r²SCAN predicts that hafnon (HfSiO$_4$) (temperature: 300) has a lattice thermal conductivity κ$_L$ in the c direction at 300 K from the phonon BTE with the r2SCAN functional of 22.20 W/(m·K) and a ratio of lattice thermal conductivity to coefficient of linear thermal expansion at 300 K (r2SCAN) of 7.23 MW/m. In the lab, HfSiO4 (I41/amd) shows a thermal conductivity of 11 W/(m K) (polycrystal, 295 K).
r²SCAN+U predicts that monoclinic Cr$_{16}$O$_{23}$ (chromium oxide) (C2) has a magnetic moment per atom of 0.00 μB/atom.
HSE06 predicts that rhombohedral Cs$_8$AuTl$_6$In$_5$ intermetallic (R$\bar{3}$c) has a calculated bandgap of 0.00 eV.
HSE06 gives hexagonal Rb$_3$BSe$_3$ (P6$_3$/m) a maximum phonon frequency ω$_{max}$ at Γ (HSE06, no NAC) of 698 cm⁻¹, an IR intensity of the strongest mode (HSE06) of 1037 km/mol per formula unit, a HSE06 total integrated infrared absorption intensity per unit volume of 5.06 km/mol per Å³, a HSE06 intensity of the strongest IR band as a share of the total IR intensity of 77 % and a ν (strongest IR line, HSE06) of 698 cm⁻¹.
r²SCAN+rVV10 predicts that the trigonal Mg$_4$InGa$_3$Sb$_4$Se$_4$(11$\bar{2}$2) surface (P3m1) (remark: may be polar) has a surface energy per unit area of 0.68 J/m^2.
linear response in r²SCAN predicts that monoclinic Sc$_6$S$_5$ (scandium sulfide) (C2/m) has an electron-phonon coupling strength of 0.36.
HSE06 gives trigonal BaMgPdPtO$_6$ (P$\bar{3}$1m) a calculated direct gap E$_g$^dir of 3.15 eV.
r²SCAN+U gives monoclinic Ba$_2$LaMoO$_6$ (barium lanthanum molybdenum oxide) (C2/m) a bulk modulus B$_0$ of 128 GPa.